DFT results

ZrNb3Si2Ge2 (space group Pmm2), -1.6% biaxial strain in the (001) plane | GGA-PBEsol | volume: 16.3 Å³ per atom
Ga2AlAs3 (space group Cm) | TPSS (remark: doubtful: it includes the strain energy of another functional's geometry) | energy relative to the Imm2 order: -0.350 meV/atom
CoAg₂Cu₂ (space group R3m), +1% equibiaxial strain in (0001) | GGA-PBEsol (remark: doubtful) | energy relative to the unstrained cell: 2.151 meV/atom
ordered Sb₂Te₀.₇₅Se₂.₂₅ (space group Pm) | HSE | calculated band gap: 0.86 eV
SnSSe, free-standing 2D crystal | GGA-PBEsol | lattice constant a: 3.725 Å | mean distance to the nearest neighbour: 2.626 Å | height between the outermost atoms: 3.062 Å | shortest distance from S to its first shell of neighbours: 2.596 Å | longest distance from S to its first shell of neighbours: 2.596 Å
HfGe2SiO8 (space group C2) | MACE-MPA-0 (machine-learned potential) | shear modulus (Hill average): 19.68 GPa | Young's modulus (Hill average): 43.30 GPa
KYAg₈ (space group C2/m) | r²SCAN | density of states within about 0.2 eV of the Fermi level: 0.308 states/eV per atom
TiNbN₂ (space group P-6m2) | GGA-PBE (remark: doubtful: it includes the strain energy of another functional's geometry) | formation energy: -1.26 eV per atom
ordered Zr₀.₂₅Ti₀.₇₅O₂ (space group Cm), biaxially strained by -3% in the (100) plane, cell otherwise fixed | MACE-MPA-0+D3(BJ) (machine-learned potential) | energy relative to the unstrained cell: 27.93 meV/atom | mean in-plane stress, positive in tension: -11.87 GPa
Hg₂MgSTe₂ (space group Imm2), uniaxial strain ∥ [100]: +2% | MACE-MPA-0 (machine-learned potential) | energy relative to the unstrained cell: 1.833 meV/atom | uniaxial stress, positive in tension: 0.905 GPa
NiCu₂ (space group Fm-3m) | r²SCAN+rVV10 | formation energy: 0.52 eV per atom
W₄GaTe₈ (space group F-43m) | PET-MAD-S 1.6 (machine-learned potential) | lowest optical phonon at the zone centre (negative if imaginary): 66.96 cm⁻¹
Fe₃CoPdNi (space group P4mm) | PET-OMat-S (machine-learned potential) | elastic constant C11: 132.2 GPa | elastic constant C12: 181.1 GPa | elastic constant C13: 120.8 GPa | elastic constant C33: 215.6 GPa | elastic constant C44: 88.71 GPa
H₂SeO₃ (space group P1), P = 2 GPa | rev-vdW-DF2 | hole mass (harmonic mean over directions): 2.230 m_e
WSnS₄ (space group P-3m1) | PBE+D3(BJ) | volume: 19.6 Å³ per atom
Pt₃PdSi₂ (space group Amm2), biaxially strained by +2% in the (010) plane, cell otherwise fixed | WC | density of states within about 0.4 eV of the Fermi level: 0.196 states/eV per atom
GeSSe (space group Cc) | PBE+D3(BJ) (remark: doubtful: it includes the strain energy of another functional's geometry) | energy relative to the I212121 order: -0.243 meV/atom
Ge3C5 (space group Cm), at 3 GPa | TASK (remark: doubtful: so small a gap may close between the k-points) | calculated band gap: 0.04 eV
Co2PtPd (space group Pmmm), -0.75% biaxial strain in the (001) plane | EAM (force field) | mean in-plane stress, positive in tension: -2.291 GPa
orthorhombic palladium disulfide | rev-vdW-DF2 | volume: 18.9 Å³ per atom [experimental value: volume 18.99 Å³/atom (diffraction)]
Pb2SO5 (space group C2/m) | r²SCAN | formation energy: -1.57 eV per atom [experimental value: formation enthalpy -1182 kJ/mol, or -1.5313 eV/atom (298 K)]
ordered Sn₀.₂₅Ge₀.₇₅S (space group Pm) | optB88-vdW (remark: without LO-TO splitting) | highest zone-center phonon frequency: 301 cm⁻¹
ordered GeS₀.₅Se₁.₅ (space group C2), uniaxial strain ∥ [001]: -1.6% | r²SCAN | volume: 27.0 Å³ per atom
LiPSe₂ (space group Cc), +2.4% equibiaxial strain in (100) | GGA-PBEsol | mean electron effective mass: 0.36 electron masses